r2SCAN+D3(BJ) run on antimony tritelluride (Sb2Te3) (#166), -1% (0001) biaxial strain finished: calculated lowest direct bandgap = 0.372 eV
DFT-PBE run on wurtzite Si0.5Ge0.5, uniaxially strained by -3.6% along [0001], zero transverse strain (remark: doubtful: the gap is so narrow that the bands may be crossed or inverted) finished: calculated lowest direct bandgap = 0.089 eV
DFT-HSE06 run on tetragonal perovskite lead titanium oxide finished: calculated lowest direct bandgap = 3.817 eV
DFT-r2SCAN run on SnSi7 (P-43m), on the lattice of GeSi7 finished: calculated lowest direct bandgap = 0.301 eV
HSE06@PBE run on Sn3PO4F3 (R3), -1% biaxial strain in the (0001) plane finished: calculated lowest direct bandgap = 4.963 eV [observed: unstrained Sn3PO4F3 (R3): band gap = 4.31 eV (powder, 295 K, diffuse reflectance)]
DFT-HSE06 run on O8 Pb1 Sr1 Y4 (#38), at the lattice parameters of SrPbLa4O8 finished: calculated lowest direct bandgap = 4.051 eV
PBE0@PBE run on ordered RuGe0.75Si0.25 (#146), -1% (0001) biaxial strain (remark: doubtful: the step to a band edge, which was taken from another method's bands, may not hold here) finished: calculated lowest direct bandgap = 0.851 eV
mBJ run on Hf1 O8 Ru2 Ti1 (#99) finished: calculated lowest direct bandgap = 2.072 eV
DFT-HSE06 run on Ag1 Al1 F12 Pt2 (#2) finished: calculated lowest direct bandgap = 2.886 eV
HSE06@PBE run on Ge1 O8 Si1 Sn2 (#65), uniaxially strained by +1.5% along [010], zero transverse strain finished: calculated lowest direct bandgap = 3.151 eV
PBE0 run on cubic potassium tantalum oxide, (001) biaxial strain, ε∥ = +2%, ε⊥ = 0 finished: calculated lowest direct bandgap = 4.674 eV [observed: unstrained KTaO3 (Pm-3m): smallest direct gap = 4.35 eV (single crystal, spectroscopic ellipsometry)]
rev-vdW-DF2 run on GeSi3O8 (Cmmm), -0.8% biaxial strain in the (001) plane finished: calculated lowest direct bandgap = 3.944 eV
TPSS run on ordered Hg0.5Zn0.5Te (#115), -1.5% (110) biaxial strain (remark: doubtful: the gap is so narrow that the bands may be crossed or inverted) finished: calculated lowest direct bandgap = 0.112 eV
DFT-r2SCAN run on SnSi2O6 (C222), on the lattice of GeSi2O6 finished: calculated lowest direct bandgap = 4.028 eV
HSE06@PBE run on Hf3 S3 Se7 Zr2 (#156), (0001) biaxial strain, ε∥ = +1.5%, ε⊥ = 0 finished: calculated lowest direct bandgap = 2.025 eV
DFT-PBE run on ZrO2 (P42/nmc), -3.6% biaxial strain in the (110) plane, other dimensions held finished: calculated lowest direct bandgap = 3.959 eV [observed: ZrO2 (tetragonal, P42/nmc): smallest direct gap = 5.87 eV (film, nanostructure, 5 nm layers in Al2O3 nanolaminate, Al2O3 absorption subtracted, optical transmission and reflection)]
TPSS run on Rb2AgI3 (P-3m1) finished: calculated lowest direct bandgap = 2.727 eV
HSE06@PBE run on ordered Ga0.5Al0.5As (#156), +1.5% (0001) biaxial strain finished: calculated lowest direct bandgap = 1.336 eV
r2SCAN+D4 run on InAl5N6 (P3m1) finished: calculated lowest direct bandgap = 1.867 eV
DFT-PBE run on ordered GaP0.25As0.75 (#160) finished: calculated lowest direct bandgap = 0.415 eV [observed: GaP0.25As0.75 (alloy, F-43m): band gap = 1.72 eV (film, photoluminescence)]
DFT-r2SCAN run on ordered MgSe0.4Te0.6 (#8) finished: calculated lowest direct bandgap = 2.831 eV
DFT-PBEsol run on NaCl-type strontium monotelluride, +1.5% (001) biaxial strain finished: calculated lowest direct bandgap = 2.343 eV [observed: unstrained SrTe (Fm-3m): smallest direct gap = 3.6 eV (optical spectroscopy)]
DFT-HSE06 run on CdO, sheet, on the lattice of SnO finished: calculated lowest direct bandgap = 1.614 eV
HSE06@PBE run on CdS (P63/mmc), +3% biaxial strain in the (11-20) plane finished: calculated lowest direct bandgap = 1.053 eV [observed: unstrained CdS (greenockite, P63mc): band gap = 2.4 eV]